Computed values

GGA-PBEsol predicts that Y2Pt3Cu in #166 (at the lattice parameters of Y2Ru3Cu) has an e-ph resistivity at room temperature (I ∥ ab) of 40.74 μΩ-cm, a phonon contribution to the c-axis resistivity at room temperature of 21.71 μΩ-cm, an electron-phonon interaction constant lambda of 0.418 and a mean free path l_e of conduction electrons at room temperature of 4.661 nm.

PBEsol+D3(BJ) predicts that NaCuS in #216 has a V/N of 16.1 Å³ per atom.

PBEsol+DMFT predicts that TiSeTe in P63mc (on the lattice of ZrSeTe) has a highest long-lived on-site d-electron moment in the paramagnetic (PM) phase of 0.097 Bohr magnetons and an instantaneous d-shell moment (maximum over sites) of 1.473 Bohr magnetons.

GGA-PBEsol gives Ra4AsP3H4 in #160 (remark: doubtful) a one-third of the trace of the high-frequency dielectric tensor of 7.161 and a directionally averaged long-wavelength refractive index of 2.676.

Experimentally, Hf2InC (P63/mmc) at ambient pressure has a resistivity of 20 μΩ cm (polycrystal, 295 K). r²SCAN gives Hf2InC MAX phase in P63/mmc (at 16 GPa) an intrinsic resistivity at 300 K of 10.7 μΩ-cm.

BLYP gives TiAg2Sb in #123 (at the lattice parameters of TiCu2Sb) a DOS within ~0.2 eV of E_F of 0.531 states/eV per atom and a ⟨v_F⟩ of 3.957 10⁵ m/s.

GGA-PBEsol gives LaY5Sc2O12 in #1 (remark: doubtful) a reciprocal of the direction-averaged inverse hole effective mass of 2.182 m_0.

M08-SO gives NaLi3TiS4 in P-43m a calculated direct band gap of 6.408 eV.

HSE gives ErCu4Zn in #216 a DOS within ~0.2 eV of E_F of 0.370 states/eV per atom, an electron spin polarization in an energy window around E_F of -0.43 % and a largest single-site spin moment (m_max) of 3.022 Bohr magnetons.

r²SCAN predicts that RhPdZnIn in #35 has a DOS within ~0.4 eV of E_F of 0.313 states/eV per atom and a highest Γ-point phonon frequency of the simulation cell of 210.2 cm⁻¹.

HSE predicts that BaZnCd in #12 has a calculated band-gap energy of 0.00 eV.

In experiments on unstrained RuAl (Pm-3m), the band gap is 0 eV (metallic, no gap). GGA-PBEsol predicts that CsCl-type RuAl (+1% equibiaxial strain in (110), other strain components zero) has a calculated band-gap energy of 0.00 eV.

revTPSS gives TaNb3Pd8 in #12 a DOS within ~0.4 eV of E_F of 0.633 states/eV per atom.

PBEsol+DMFT predicts that TiAu2 in #139 (+2.4% equibiaxial strain in (100), other strain components zero) has a highest long-lived on-site d-electron moment in the paramagnetic (PM) phase of 0.465 Bohr magnetons, an instantaneous d-shell moment (maximum over sites) of 1.700 Bohr magnetons and a quasiparticle mass enhancement 1/Z of 1.532.

CHGNet 0.3.0 (machine-learned potential) predicts that Mg2EuAs2 in P-3m1 has a wavenumber of the lowest-lying optical phonon at the Brillouin zone centre (negative if imaginary) of 71.30 cm⁻¹.

r²SCAN gives ScPd2Al3 in #191 a V/N of 16.6 Å³ per atom.

As measured, SnS2 (P-3m1) has a thermal conductivity of 3.45 W/(m K) (nanostructure, 16 nm, in the basal plane, 295 K, microfabricated thermoelectric measurement platform). PET-MAD-S 1.6+D3(BJ) (machine-learned potential) gives 2H-SnS2 in P-3m1 a wavenumber of the lowest-lying optical phonon at the Brillouin zone centre (negative if imaginary) of 203.1 cm⁻¹, an average lattice thermal conductivity at room temperature of 10.23 W/(m·K), a lattice thermal conductivity κ_⊥ (normal to c) at room temperature of 14.32 W/(m·K), a c-axis component of the lattice thermal conductivity tensor at room temperature of 2.053 W/(m·K) and an average κ_L at room temperature (isotopically pure) of 10.46 W/(m·K).

r²SCAN gives RuRhPt4Al6 in I4/mmm (remark: doubtful: the cell and its end members may not have kept one structure) a formation energy referenced to the P4/mmm phases of RhPt2Al3 and RuPt2Al3 of 0.346 meV/atom.

Measurements on TeO3 (R-3c) find a volume of 11.35 Å³/atom (diffraction). r2SCAN+D3(BJ)+SOC predicts that TeO3 in #58 has a V/N of 11.7 Å³ per atom.

BEEF-vdW gives KLaSn2O6 in #44 a V/N of 14.0 Å³ per atom.

When unstrained VPt (P4/mmm) is measured, the volume is 14.08 Å³/atom (diffraction). r2SCAN+SOC gives B19 VPt in #51 (under uniaxial strain of +0.8% in the [010] direction) a V/N of 14.0 Å³ per atom.

r²SCAN gives Mg4Au2In in #166 a V/N of 20.2 Å³ per atom.

HSE06+BSE predicts that Mg3CdO4 in C2/m (on the lattice of Mg3ZnO4) has an exciton binding energy (lowest direct state) of 0.461 eV and a n at 589 nm including e–h interaction of 1.865.

BLYP predicts that Ta2Zr2Ru in #139 (at the lattice parameters of Ta2Nb2Ru) has a DOS within ~0.2 eV of E_F of 1.075 states/eV per atom.